Calculated properties

formula  space group  system  theory  remark  result  measured
ScInN2  R-3m  neutral Sc vacancy, 28-atom cell  HSE06  -  computed largest energy gap near the Fermi level 2.680 eV; computed ε(lowest unoccupied) − ε(highest occupied) 0.000 eV; largest single-site spin moment (m_max) 0.344 μB  -
TiSiC₂  R3m, no. 160  -  GGA-PBE  -  computed electronic band gap 1.28 eV  -
α-NaFeO2-type KBiS₂ (112̄0)  -  slab thickness = 8.2 Å  LDA  doubtful: it includes the strain energy of another functional's geometry  surface formation energy 0.45 J m-2  -
FePd (112̄0)  R3̄m, no. 166  slab thickness = 8.0 Å  GGA-PBEsol  -  D(E) averaged from about 0.2 eV below to about 0.2 eV above EF 0.844 states/eV per atom; electron spin polarization in an energy window around EF -67.27 %  -
ZrMoN2  P-6  -  GGA-PBEsol  doubtful  D(E) averaged from about 0.4 eV below to about 0.4 eV above EF 0.275 states/eV per atom  -
ordered InSe₀.₅S₀.₅  Pm, no. 6  nanosheet, 1-layer-thick film  PBE+D3(BJ)  -  E_vac − E_VBM 6.17 eV  -
TaWN₂ (112̄0)  P3m1, no. 156  slab thickness = 4.6 Å  GGA-PBE  -  surface formation energy 1.29 J m-2  -
ordered PtGe₀.₅Si₀.₅  Pmc2₁, no. 26  neutral Ge monovacancy (VGe), 32-atom supercell  GGA-PBEsol  -  D(E) averaged from about 0.4 eV below to about 0.4 eV above EF 0.251 states/eV per atom  -
HfZrCrN₃  I4mm, no. 107  -  PET-OMat-S (machine-learned potential)  -  formation enthalpy -1.34 eV/atom  -
LiCl (112̄0)  P6₃mc, no. 186  slab thickness = 13.7 Å  GGA-PBE  -  E_vac − E_VBM 7.58 eV  -
ordered In₀.₅Ga₀.₅As₀.₅P₀.₅  Pmc2₁, no. 26  -  HSE06  -  computed electronic band gap 1.13 eV  -
omega-Ti  -  -  MEAM (force field)  -  V/N 17.7 Å3/atom  Ti (P63/mmc): volume 17.64 Å³/atom (diffraction)